PBE gives Mo1 Ni1 P2 (P6$_{3}$/mmc) (+1.2% uniaxial strain along [0001]) a lattice parameter along the a axis of 3.337 Å, a unit cell dimension c of 11.30 Å, a crystal density of 6.598 g/cm^3, a mean nearest-neighbour distance of 2.352 Å, a shortest P–neighbor distance in the first coordination shell of 2.312 Å and a largest P–ligand distance in the first coordination shell of 2.472 Å.

vdW-DF-cx predicts that N1 Ti1 (P6$_{3}$/mmc) (on the lattice of MoN) has a magnetization M of 0.00 μ_B/atom.

LDA (VWN) gives a 2D slab of Ga1 Na1 S1 Se1 (on the lattice of InGaSSe) a calculated band-gap energy of 0.00 eV.

r2SCAN+SOC gives Hf1 Ta1 (Cmmm) (on the lattice of TiTa) an electronic density of states at the Fermi level N(E$_{F}$) of 1.492 states/eV per atom and an average v$_{F}$ of 4.496 10⁵ m/s.

r2SCAN predicts that HfZr2Nb2N5 (R3m) (at 4 GPa) has a lattice parameter along the a axis of 3.172 Å, a unit cell dimension c of 38.78 Å, a crystal density of 9.094 g/cm^3, a mean nearest-neighbour distance of 2.228 Å, a shortest Hf–neighbor distance in the first coordination shell of 2.209 Å and a largest Hf–ligand distance in the first coordination shell of 2.239 Å.

HSEsol predicts that HfVSe4 (Pc) has a calculated band-gap energy of 0.00 eV.

PBE predicts that PtNi3Si4 (P21) has a V/N of 13.1 A^3/atom.

Experiment gives Y1 Zn5 (P6/mmm) a = 5.185, c = 4.382 Å (diffraction). PBEsol gives Y1 Zn5 (P6/mmm) a crystal density of 7.120 g/cm^3, a mean nearest-neighbour distance of 2.627 Å, a lattice parameter along the a axis of 5.215 Å, a unit cell dimension c of 4.117 Å and an avg. NN distance at the Y site (18 neighbors) of 3.218 Å.